First-principles data

vdW-DF3-opt1 run on Cs₄Ga₂H₈ClF (space group I4/mmm) finished: V/N = 22.5 Å³ per atom
PET-OMat-S (machine-learned potential) run on MoCo₂Al (space group P4/mmm) finished: V/N = 12.2 Å³ per atom
rVV10 run on ZnTeMoO₆ (space group P2₁2₁2) finished: V/N = 13.5 Å³ per atom [lab value: volume 13.16 Å³/atom (293 K, diffraction)]
DFT (PBEsol) run on Zr₁₂ON₃ (space group P312) finished: V/N = 17.7 Å³ per atom
DFT (PBEsol) run on PbHfO3 (space group C2/m) finished: V/N = 15.0 Å³ per atom [lab value: PbHfO3 (Pbam): volume 14.10 Å³/atom (100 K, diffraction)]
DFT (PBEsol) run on Ti₃Co₂RuSi₃ (space group Amm2) finished: V/N = 13.0 Å³ per atom
DFT (PBEsol) run on rock-salt SnAs (space group Fm-3m) finished: V/N = 23.3 Å³ per atom
DFT (PBEsol) run on Ta5Al6 (space group Cmmm) finished: V/N = 16.3 Å³ per atom
r2SCAN+D3(BJ)+SOC run on Ta2NbAg6 (space group R-3m) finished: V/N = 16.7 Å³ per atom
EAM (force field) run on Pt₃Ni₅ (space group Cmmm) finished: V/N = 12.0 Å³ per atom
DFT (r2SCAN) run on Mg₂Y₃Au₃Zn (space group Amm2) finished: V/N = 21.9 Å³ per atom
DFT (r2SCAN) run on MgIn₂ (space group P6̄2m) finished: V/N = 24.4 Å³ per atom
DFT (r2SCAN) run on ordered Ba₀.₅Sr₀.₅ (space group I4₁/amd) finished: V/N = 59.8 Å³ per atom
DFT (r2SCAN) run on ZrPt₇Si₂ (space group I4/mmm) finished: V/N = 15.8 Å³ per atom
vdW-DF3-opt1 run on La2Ir2Al3 (space group C2/m) finished: V/N = 20.6 Å³ per atom
DFT (PBEsol) run on MnCoFe₆Ni₁₆ (space group Cmmm) finished: V/N = 10.7 Å³ per atom